Computed values

DFT-HSE06 run on Sr2SnO3Se [Ama2] (remark: without LO-TO splitting) finished: highest zone-center phonon = 669 cm⁻¹
DFT (LDA) run on In₄BiSb₃ (indium bismuth antimonide) [I4mm, no. 107] (remark: doubtful: it relaxed to a cell whose proportions differ from the given one's by over 8%; without LO-TO splitting) finished: highest zone-center phonon = 147 cm⁻¹
DFT-r2SCAN run on YWN₃ (yttrium tungsten nitride) [P2₁/m, no. 11] (remark: without LO-TO splitting) finished: highest zone-center phonon = 962 cm⁻¹
rev-vdW-DF2 run on 3R-WS2 [R3m], at 2 GPa (remark: without LO-TO splitting) finished: highest zone-center phonon = 429 cm⁻¹; vs measured: WS2 (P63/mmc) at ambient pressure: highest zone-centre phonon = 438.3 cm⁻¹ (powder, 300 K, infrared reflectance)
DFT-r2SCAN run on Pb₅S₂Se₂Te [R3m, no. 160], -1% uniaxial strain along [0001] (remark: without LO-TO splitting) finished: highest zone-center phonon = 221 cm⁻¹
PET-MAD-S 1.6+D3(BJ) (machine-learned potential) run on epsilon-In₂S₃, +1% biaxial strain in the (10-10) plane (remark: without LO-TO splitting) finished: highest zone-center phonon = 348 cm⁻¹; vs measured: unstrained In2S3 (tetragonal defect spinel, I41/amd): highest zone-centre phonon = 367 cm⁻¹ (Raman scattering)
PET-OMAD-S (machine-learned potential) run on WRhCu₄ intermetallic [F4̄3m, no. 216] (remark: without LO-TO splitting) finished: highest zone-center phonon = 424 cm⁻¹
DFT-HSE06 run on LaAgCdSb₂ (lanthanum silver cadmium antimonide) [P3m1, no. 156], at 4 GPa (remark: without LO-TO splitting) finished: highest zone-center phonon = 157 cm⁻¹